First-principles data

Br2 Pd1 Se6 (space group #2) was studied in HSE06+SOC, where its undoped electrical conductivity over relaxation time along the best-conducting direction at 900 K equals 0.0012 ×10¹⁸ per Ω m s, its undoped electrical conductivity over relaxation time along the second principal axis at 900 K equals 0.00045 ×10¹⁸ per Ω m s and its lowest principal conductivity over scattering time at 900 K without doping equals 0.00038 ×10¹⁸ per Ω m s.

Within r2SCAN meta-GGA, Ce3MnGaS7 (cerium manganese gallium sulfide) (space group #173) (at a temperature of 300 K) is found to have an intragrain lattice thermal conductivity along a for a grain size of 100 nm of 1.0 W m-1 K-1, a single-grain lattice thermal conductivity κl (b axis, 100 nm grain) of 1.0 W m-1 K-1 and a c-axis κph within one 100 nm crystallite of 1.6 W m-1 K-1.

Ba2HfSe4 (space group I4/mmm) was studied in r²SCAN+SOC (remark: The undoped crystal's own electrons and holes change the coefficient by 10 μV/K or more up to 10¹⁸ per cm³ at 600 K and up to 10¹⁹ at 900 K, and the second set's often at heavier doping and lower temperature too. Those values, of which some even have their sign reversed, hang on the gap, and on giving electrons and holes the same relaxation time. r2SCAN usually makes a gap too narrow. HSE06 gives these bands a gap of 1.12 eV), where its undoped Seebeck coefficient at 600 K equals -422 μV K⁻¹ and its undoped Seebeck coefficient at 900 K equals -314 μV K⁻¹.

Within r²SCAN and r²SCAN+rVV10, BaTiS4 (barium titanium sulfide) (space group #15) is found to have a highest infrared-active longitudinal optical mode frequency of 504 cm^-1.

Within r²SCAN+U, Ba3Fe2TiO9 (barium iron titanium oxide) (space group #186) (at a temperature of 300 K) is found to have a 50% thermal conductivity accumulation frequency of 59 cm^-1 and a 90% thermal conductivity accumulation frequency of 229 cm^-1.

NaBa3BiO6 (sodium barium bismuth oxide) (space group #167) (at a temperature of 300 K) was studied in r2SCAN meta-GGA, where its 100 × F_cubic/F_harmonic at classical thermal displacements equals 18, its four-phonon share of heat-carrying phonon scattering in per cent equals 6 and its 100 × κC/(κP + κC) equals 10.

Measurements on CuCN2 (Cmcm) find a volume of 10.86 Å³/atom (diffraction). copper(II) cyanamide (space group #63) was studied in r2SCAN meta-GGA, where its cell volume per atom equals 11.0 Å3/atom.

CaMoO3 (space group Pnma) was studied in r²SCAN+U, where its mean Ca on-site force constant equals 115 N/m, its mean Mo on-site force constant equals 433 N/m and its mean O on-site force constant equals 191 N/m.

Within r2SCAN meta-GGA, CsIn3 intermetallic (space group #119) (at a temperature of 300 K) is found to have an intragrain lattice thermal conductivity along a for a grain size of 100 nm of 0.44 W m-1 K-1, a single-grain lattice thermal conductivity κl (b axis, 100 nm grain) of 0.44 W m-1 K-1 and a c-axis κph within one 100 nm crystallite of 0.43 W m-1 K-1.

CsAg4Cl7 (cesium silver chloride) (space group #71) was studied in r²SCAN+rVV10, where its rms vibrational amplitude of Cs in the a direction at 298 K equals 0.167 angstrom, its √⟨u_b²⟩ of Cs at 298 K equals 0.189 angstrom, its square root of the c-axis mean-square displacement (MSD) of Cs at 298 K equals 0.172 angstrom, its rms vibrational amplitude of Ag in the a direction at 298 K equals 0.142 angstrom, its √⟨u_b²⟩ of Ag at 298 K equals 0.156 angstrom and its square root of the c-axis mean-square displacement (MSD) of Ag at 298 K equals 0.134 angstrom.

Se4 Sn1 Te1 (space group #12) was studied in r²SCAN+rVV10, where its cell volume per atom equals 27.1 Å3/atom.

Li7TaO6 (lithium tantalum oxide) (space group #146) was studied in r2SCAN meta-GGA, where its electronic band gap at 300 K from the r2SCAN meta-GGA equals 4.01 eV.

Within r2SCAN meta-GGA, Hf6N (hafnium nitride) (space group #162) is found to have a mean Hf on-site force constant of 164 N/m and a mean N on-site force constant of 194 N/m.

Within r²SCAN+SOC, electrons in the conduction band of Ag1 La1 S2 Se1 Sr1 (space group #63) is found to have a thermoelectric power at 600 K and a carrier density of 1e+18 cm⁻³ of -609 μV K⁻¹, a thermoelectric power at 600 K and a carrier density of 1e+19 cm⁻³ of -411 μV K⁻¹, a thermoelectric power at 600 K and a carrier density of 1e+20 cm⁻³ of -218 μV K⁻¹ and a thermoelectric power at 600 K and a carrier density of 1e+21 cm⁻³ of -67 μV K⁻¹.

BaAg2Ge2 (barium silver germanide) (space group #139) was studied in r2SCAN meta-GGA, where its vibrational free energy F_vib at T = 50 K equals 18 meV atom⁻¹, its vibrational free energy F_vib at T = 100 K equals 11 meV atom⁻¹, its vibrational free energy F_vib at T = 200 K equals -18 meV atom⁻¹, its vibrational free energy F_vib at T = 298 K equals -58 meV atom⁻¹, its vibrational free energy F_vib at T = 600 K equals -227 meV atom⁻¹ and its vibrational free energy F_vib at T = 1000 K equals -511 meV atom⁻¹.

NiU2O6 (nickel uranium oxide) (space group #150) (at a temperature of 300 K) was studied in r²SCAN+U, where its κph equals 5.7 W m-1 K-1, its κL (isotopically pure) equals 5.8 W m-1 K-1, its lattice thermal conductivity at a grain size of 100 nm equals 3.7 W m-1 K-1, its lattice thermal diffusivity equals 2.2 mm²/s, its CV/V equals 2.56 MJ/(m³ K) and its heat-capacity-weighted anharmonic phonon linewidth as a percentage of frequency equals 1.8.

Within r²SCAN+U, Ba4MnRuO8 (barium manganese ruthenium oxide) (space group #65) is found to have a shortest Mn–O bond length of 1.93 angstrom, a shortest Ru–O bond length of 1.96 angstrom and a shortest Ba–O bond length of 2.68 angstrom.

Within r²SCAN+rVV10, Cu4ZrTe4 (copper zirconium telluride) (space group #121) (at a temperature of 300 K) is found to have an intragrain lattice thermal conductivity along a for a grain size of 100 nm of 2.1 W m-1 K-1, a single-grain lattice thermal conductivity κl (b axis, 100 nm grain) of 2.1 W m-1 K-1 and a c-axis κph within one 100 nm crystallite of 1.7 W m-1 K-1.

YRhTe (yttrium rhodium telluride) (space group #216) was studied in r2SCAN meta-GGA, where its calculated energy gap equals 0.61 eV.

BaNbF6 (barium niobium fluoride) (space group #12) was studied in r2SCAN meta-GGA (remark: has imaginary modes; without LO-TO splitting), where its maximum zone-center phonon frequency (no LO-TO splitting) equals 608 cm^-1.

Electrons in the conduction band of arsenopyrite-type RuSbS was studied in HSE06+SOC, where its thermoelectric power at 600 K and a carrier density of 1e+18 cm⁻³ equals -750 μV K⁻¹, its thermoelectric power at 600 K and a carrier density of 1e+19 cm⁻³ equals -552 μV K⁻¹, its thermoelectric power at 600 K and a carrier density of 1e+20 cm⁻³ equals -358 μV K⁻¹ and its thermoelectric power at 600 K and a carrier density of 1e+21 cm⁻³ equals -189 μV K⁻¹.

B3 Ca1 Ga1 O7 (space group #67) was studied in r2SCAN meta-GGA, where its one-dimensional r.m.s. amplitude of vibration of calcium atoms at 298 K equals 0.091 angstrom, its one-dimensional r.m.s. amplitude of vibration of gallium atoms at 298 K equals 0.058 angstrom, its one-dimensional r.m.s. amplitude of vibration of boron atoms at 298 K equals 0.060 angstrom and its one-dimensional r.m.s. amplitude of vibration of oxygen atoms at 298 K equals 0.064 angstrom.

Within r²SCAN+rVV10, rubidium tetrachloroaurate(III) (space group #15) is found to have an rms vibrational amplitude of Cl in the a direction at 298 K of 0.188 angstrom, a √⟨u_b²⟩ of Cl at 298 K of 0.176 angstrom and a square root of the c-axis mean-square displacement (MSD) of Cl at 298 K of 0.181 angstrom.

Within r2SCAN meta-GGA, ZrAl8C7 (space group R-3m) (at 300 K) is found to have a median speed of the phonons responsible for heat conduction along the easiest heat-flow direction of 3.2 km/s and a median heat-carrier lifetime in the most thermally conductive direction of 6.5 ps.

ZnBeSe2 (zinc beryllium selenide) (space group #33) was studied in r2SCAN meta-GGA (remark: signs depend on the cell's orientation), where its d33 (SHG) equals -14.2 pm/V, its d32 (SHG) equals 5.72 pm/V and its d31 (SHG) equals 4.68 pm/V.

low-temperature argyrodite Cu8GeS6 was studied in r2SCAN meta-GGA, where its highest electromechanical coupling k² in the thickness-shear mode equals 16.9 %, its largest effective e31 of a substrate-clamped film equals 1.37 C/m2 and its highest figure of merit for piezoelectric energy harvesting equals 9.4 GPa.

Within r2SCAN meta-GGA, Hf6Al2N (hafnium aluminum nitride) (space group #225) is found to have a free-carrier plasma frequency of 2.3 eV, a root-mean-square Fermi velocity of 0.20 ×10⁶ m/s, a logarithmic average phonon frequency ω_log of 13 meV, a root-mean-square phonon energy ħω_2 weighted by electron–phonon coupling of 18 meV, a λ⟨(ħω)²⟩ of 320 meV² and a phonon energy ħω where cumulative λ(ω) reaches λ/2 of 12 meV.

In4 S4 Si1 (space group #9) was studied in r²SCAN and r²SCAN+rVV10 (remark: signs depend on the cell's orientation), where its linear electro-optic coefficient r13 equals -0.79 pm/V, its linear electro-optic coefficient r51 equals -0.66 pm/V, its linear electro-optic coefficient r62 equals -0.38 pm/V and its linear electro-optic coefficient r23 equals 0.12 pm/V.

Within r2SCAN meta-GGA, Ge1 Mg2 Se4 (space group #62) is found to have a formation enthalpy of -0.99 eV/atom.

Within r2SCAN meta-GGA, Ba2RuO5 (space group I4mm) (remark: signs depend on the cell's orientation) is found to have a piezoelectric stress constant (e15) of -0.22 C/m2, a piezoelectric stress constant (e31) of -0.45 C/m2 and a piezoelectric stress constant (e33) of -1.11 C/m2.

Within HSE06+SOC, electrons in the conduction band of S1 Se1 Si1 (space group #46) is found to have a maximum power factor divided by relaxation time at 300 K of 5.4 ×10¹⁰ W/(m K² s), a maximum power factor divided by relaxation time at 600 K of 14 ×10¹⁰ W/(m K² s) and a maximum power factor divided by relaxation time at 900 K of 26 ×10¹⁰ W/(m K² s).

Ca2LuNbO6 (space group P21/c) (at 600 K) was studied in r2SCAN meta-GGA, where its κph equals 1.8 W m-1 K-1, its κL (isotopically pure) equals 1.8 W m-1 K-1, its lattice thermal conductivity at a grain size of 100 nm equals 1.7 W m-1 K-1, its lattice thermal diffusivity equals 0.60 mm²/s, its CV/V equals 3.04 MJ/(m³ K) and its heat-capacity-weighted anharmonic phonon linewidth as a percentage of frequency equals 7.0.